DFT results

BEEF-vdW run on Ga4AlP4As (space group #44), biaxial ε_∥ = +1.6%, (010) plane finished: calculated E_g^dir = 1.107 eV
DFT-r2SCAN run on HfNbRh6 (space group #123) finished: formation energy from the elements = -0.7 eV per atom
DFT-r2SCAN run on L12 trititanium aluminide finished: theoretical density = 4.291 g/cm^3, mean nearest-neighbor separation = 2.858 angstrom, cell length a = 4.042 angstrom, ⟨d_NN⟩ (Al site, 12-fold coordination) = 2.858 angstrom; vs observed: Ti3Al (P63/mmc): density = 4.2 g/cm³
WC run on CaPbGa2O5 (space group #8) (remark: doubtful: it includes the strain energy of another functional's geometry) finished: energy of mixing ΔE_mix (reference states: Ca2Ga2O5 and Pb2Ga2O5, both in space group Ima2) = 11.24 meV per atom
rev-vdW-DF2 run on 1T-tin diselenide (space group #164), biaxial ε_∥ = -1.5%, (0001) plane finished: cell volume per atom = 26 Å³/atom; vs observed: unstrained SnSe2 (P-3m1): volume = 25.74 Å³/atom (diffraction)
DFT-PBEsol run on Nb2CuC (space group P63/mmc) finished: bulk modulus = 192 GPa
DFT-PBEsol run on V2Ag3Au5 (space group #38) (remark: doubtful) finished: total magnetic moment per atom = 0.0 Bohr magnetons per atom
DFT-r2SCAN run on Co4Al3Si (space group #123) finished: total magnetic moment per atom = 0.2 Bohr magnetons per atom
DD-RSH-CAM run on In2Al2P3As (space group #160), uniaxial strain ε = -1% along [0001] finished: calculated electronic band gap = 1.7 eV
DFT-HSE06 run on VTa3 (space group #123) finished: DOS within ~0.2 eV of E_F = 1.226 states/eV per atom, mean magnitude of the group velocity on the Fermi surface = 5.368 10⁵ m/s
rVV10 run on Y3Pd2Al (space group #123) finished: DOS within ~0.2 eV of E_F = 0.618 states/eV per atom
r2SCAN+rVV10 run on Sb4Te4SeS (space group #10) (remark: doubtful: the gap is so narrow that the bands may be inverted) finished: harmonic mean of the directional hole effective masses = 0.092 m_0